Crystal; Space group; Case; Method; Remark; Volume [Å³/atom]; lab value
Sn4Cu; Ccce; -; DFT-PBE; -; 25; -
rock-salt CsI; -; -; PET-OMAD-S (machine-learned potential); -; 56; CsI (Pm-3m): volume = 47.62 Å³/atom (diffraction)
fluorite-type CoSi2; Fm-3m; pressurized to 12 GPa; PW91; -; 12; CoSi2 (Fm-3m) at ambient pressure: volume = 12.87 Å³/atom (diffraction)
Sn2Cu3Ni2Co; Pm; +1.5% [100] uniaxial strain; DFT (LDA); -; 13; -
W7Ta; P2/m; -1.5% [001] uniaxial strain; DFT-PBEsol; -; 16; -
TmAu; Pm-3m; -; DFT-PBE; -; 24; volume = 21.80 Å³/atom (diffraction)
WGeSi; I4mm; -; rVV10; -; 15; -
ordered Ge0.5Si0.5P; Cm; under biaxial strain of +4.5% in the (010) plane; DFT-PBEsol; -; 18; -
TaFeBa2O6; P4/mmm; -; SevenNet-0 (machine-learned potential); not the ground state; 14; -
AgTlSe2; I41/amd; -; PET-OMat-S (machine-learned potential); -; 24; AgTlSe2 (P-31m): volume = 28.01 Å³/atom (diffraction)
AlBP2; P-6m2; pressurized to 3 GPa; PBEsol+D3(BJ); -; 14; -
R8 Si; R-3; -; SCC-DFTB (tight binding); -; 18; Si (Fd-3m): volume = 20.02 Å³/atom (300 K, diffraction)
chalcopyrite MgSiN2; -; +3% [110] uniaxial strain; DFT-PBEsol; -; 11; -
Ga6InAs7; R3m; -; MACE-MPA-0 (machine-learned potential); -; 25; -
TiCdH3F3; Pmmm; +1.2% [010] uniaxial strain; DFT-PBEsol; -; 15; -
X1-Lu2SiO5; -; under biaxial strain of -2.25% in the (001) plane; DFT-PBE; -; 12; unstrained Lu2SiO5 (P21/c): volume = 12.04 Å³/atom (diffraction)
Ni3B; Pnma; pressurized to 3 GPa; DFT-r2SCAN; -; 9; Ni3B (Pnma) at ambient pressure: volume = 9.48 Å³/atom (293 K, diffraction)
MgNi4Si; P-6m2; pressurized to 10 GPa; DFT-PBEsol; -; 11; -
Ag5Eu; P6/mmm; under biaxial strain of -1% in the (0001) plane; PET-OMat-S (machine-learned potential); -; 22; unstrained Ag5Eu (P6/mmm): volume = 21.17 Å³/atom (diffraction)
GeSi2; P3m1; -; PW91; -; 21; -
NbVO4; Cmmm; -1.5% [100] uniaxial strain; DFT-PBEsol; -; 11; -
WNbS4; P-6m2; -; PBE+D3(BJ); -; 18; -
cubic Ti2MgO4; -; -; DFT (LDA); -; 10; -
MgCd3ZnTe5; Cm; +2% biaxial strain in the (001) plane; DFT-PBEsol; -; 33; -